CO3Sr [Ama2] | PBE | volume 14.8 A^3/atom; vs experiment: CO3Sr (Pnma): volume = 12.84 Å³/atom (diffraction)
Ba2GaInO5 [Imma] | r2SCAN | volume 15.7 A^3/atom
AsFeRh [Pnma] | r2SCAN | largest local moment 2.82 μ_B | magnetisation μ0M 0.00 T | absolute value of the spin polarization at EF 0.0 % | energy gain of the FM state over the most stable alternative spin configuration -11.4 meV per magnetic atom
CsCu2P4 [I4/mmm] | r2SCAN | enthalpy of formation -0.31 eV per atom
BaSe3Zr [R-3] | r²SCAN+rVV10 | enthalpy of formation -1.87 eV per atom
CuI [Fm-3m] | HSE06 | computed band gap Eg 0.86 eV; vs experiment: CuI (F-43m): band gap = 2.95 eV (298 K)
Os3S2Ta9W4 [P4mm] | r²SCAN+rVV10 | volume 16.5 A^3/atom
CsFeO2 [P41212] | PBE | enthalpy of formation -1.50 eV per atom
O7Sr3TcTi [I4mm] | r²SCAN+U | largest local moment 1.44 μ_B | magnetisation μ0M 0.00 T
KSi2BS6 [C2] | r2SCAN | volumetric mass density 2.10 g cm⁻³ | ΔE vs. competing phases 113 meV per atom | cohesive energy of the solid 4.16 eV per atom
AgI3 [R-3m] | PBE | volume 41.2 A^3/atom
RbRh3Pb2 [P6/mmm] | r2SCAN | enthalpy of formation 0.04 eV per atom
CuGe2Zr [P4/nmm] | r2SCAN | volumetric mass density 7.55 g cm⁻³ | ΔE vs. competing phases -15 meV per atom | cohesive energy of the solid 4.84 eV per atom | density of states at the Fermi energy 0.40 per eV per atom
Mg2Ti2NbN5 [I41/a] | a learned potential, Reuss's bound at 300 K, on a structure that the potential relaxed and DFT didn't | Reuss bulk modulus at 300 K from a machine-learning interatomic potential 234.4 GPa
SbF3 [P42/mnm] | r²SCAN+D4 | enthalpy of formation -2.48 eV per atom; vs experiment: SbF3 (orthorhombic, Ama2): formation enthalpy = -915.5 kJ/mol (298 K)
KNiO6Sn2 [C2/m] | r2SCAN | volume 15.9 A^3/atom